Calculated properties

InGaZnO4 (space group R3m), -1% uniaxial strain along [11-20]; PBEsol; electron band mass 0.19 m₀ [experiment: unstrained InGaZnO4 (R-3m): electron mass 0.2 m_e (Seebeck coefficient against carrier density)]
tetragonal Hf1 O9 Pb3 Sn2 (space group P4/mmm); PBE; electron band mass 0.32 m₀